First-principles data

TaWTe (space group P4/nmm) by r²SCAN+rVV10 => formation energy -0.1 eV/atom
Zr3S4 (space group Cmmm) by r²SCAN+rVV10 => modulus of elasticity in shear 53 GPa, elastic modulus (E) 136 GPa
Mg3N2 (space group Ia-3) by r²SCAN => electron effective mass in the lightest direction 0.22 m_e, m*e along the heaviest axis 0.22 m_e, splitting between the lowest and next conduction bands at the conduction band minimum 1.08 eV, minimum CB to CB+1 separation ΔE_min around the CBM 1.03 eV, energy of the lowest opposite-spin conduction state above the conduction band minimum 0.00 eV, smallest principal effective mass of holes 4.39 m_e
ZnAl2GeAs4 (space group I-42m) by DD-r²SCANH with spin-orbit coupling => offset of the lowest direct gap above the band gap computed with DD-r²SCANH 0.22 eV
BaAl4O7 (space group Pmn21) by a search for surface states (r²SCAN) (remark: a learned potential puts a cut that couldn't be used 0.18 J/m² lower) => calculated part of the energy gap Eg taken up by surface states 2.40 eV, calculated in-gap extent of occupied surface states above the bulk VBM 2.39 eV, calculated band gap narrowing due to unoccupied surface states 0.01 eV
Pb3CdI8 (space group P63mc) by HSE06+D3 => mean atomic volume 39 Å3/atom
CaTaN2 (space group Pnma) by r²SCAN => formation energy -1.4 eV/atom; vs experiment: CaTaN2 (R-3m): formation enthalpy -643.7 kJ/mol (powder, high-temperature oxide melt drop solution calorimetry)
BaTaNiSe3 (space group Cmcm) by r²SCAN+rVV10 => volumetric mass density 7.74 g/cm^3, E_hull (compound itself excluded from the hull) 167 meV per atom, cohesive energy Ec 5.05 eV/atom, total DOS at the Fermi energy 0.18 per eV per atom
Mg2CdBe2Te5 (space group Cc) by r²SCAN+rVV10 => electron effective mass in the lightest direction 0.37 m_e, m*e along the heaviest axis 1.40 m_e, splitting between the lowest and next conduction bands at the conduction band minimum 0.17 eV, minimum CB to CB+1 separation ΔE_min around the CBM 0.01 eV, energy of the lowest opposite-spin conduction state above the conduction band minimum 0.00 eV, smallest principal effective mass of holes 0.54 m_e
Ag12PbMg5Ge6Se24 (space group C2) by HSEsol => mean atomic volume 26 Å3/atom
Sc7VO12 (space group C2/c), (1 1 1) slab by r²SCAN (remark: on (111), next to O and V) => adsorption energy ΔE_ads of H2 dissociated into neighboring fragments, calculated with r2SCAN 0.75 eV
Ti4C2S3 (space group P63/mmc) by r²SCAN => formation energy -1.3 eV/atom
MgGeTeO6 (space group P-31c) by r²SCAN+rVV10 => calculated band gap 3.5 eV
Ca2ZnO3 (space group Immm) by r²SCAN => volumetric mass density 4.17 g/cm^3, E_hull (compound itself excluded from the hull) 152 meV per atom, cohesive energy Ec 4.89 eV/atom
CdTiO3 (space group Pna21), H_i by r²SCAN, against HSE06's band edges => formation energy of interstitial H⁺ with the Fermi level at the valence band maximum (H2 gas reference) -1.72 eV
Ba3FeNb32O56 (space group P1) by r²SCAN (remark: the magnetic order is undecided) => magnetization M 0.0 μB per atom
ZnGa6ON6 (space group P63), (10-10) surface by RPBE (remark: on the GaN side of (10−10), C next to Ga, H to N) => RPBE dissociative adsorption energy of CH4 (adjacent fragments) -0.73 eV
Rh2Ge3Te3 (space group R-3), (10-11) slab by r²SCAN => surface energy per unit area 0.8 J/m^2
Nb4WSb4O19 (space group Cc) by r²SCAN => modulus of elasticity in shear 46 GPa, elastic modulus (E) 112 GPa
Li15CuAl16O32 (space group R-3m) by HSE => mean atomic volume 8 Å3/atom
Ti2TcFe (space group P4/mmm), (1 1 1) slab by r²SCAN => work function 4.6 eV
La12CuIr5O36 (space group P-1) by r²SCAN (remark: the magnetic order is undecided) => magnetization M 0.0 μB per atom
Tl2WO4 (space group C2/m) by HSE => calculated smallest direct gap 4.39 eV
TiMoC2 (space group P-6m2) by r²SCAN => volumetric mass density 6.85 g/cm^3, cohesive energy Ec 6.82 eV/atom, total DOS at the Fermi energy 0.159 per eV per atom
Sc2FeCo5Si2 (space group P4/mbm) by r²SCAN => magnetization M 0.7 μB per atom
K4Zn5W6O25 (space group R3) by r²SCAN => magnetization M 0.0 μB per atom
TaW3B4 (space group Cm) by r²SCAN => magnetization M 0.0 μB per atom
L12 TiNi3 (space group Pm-3m) by r²SCAN => formation energy -0.4 eV/atom; vs experiment: TiNi3 (P63/mmc): formation enthalpy -169 kJ/mol, or -0.437 eV per atom (by direct synthesis calorimetry)
Pt6Cu2Zn (space group P-31m) by r²SCAN => volumetric mass density 17.54 g/cm^3, E_hull (compound itself excluded from the hull) 25 meV per atom, cohesive energy Ec 5.05 eV/atom, total DOS at the Fermi energy 0.70 per eV per atom
CoNiB2 (space group Amm2), (1 1 1) slab by r²SCAN => surface energy per unit area 1.9 J/m^2
NiSc3O6 (space group P-1) by r²SCAN => formation energy -3.1 eV/atom
Li3CuO2 (space group P42/mcm) by r²SCAN => volumetric mass density 3.50 g/cm^3, E_hull (compound itself excluded from the hull) 29 meV per atom, cohesive energy Ec 4.00 eV/atom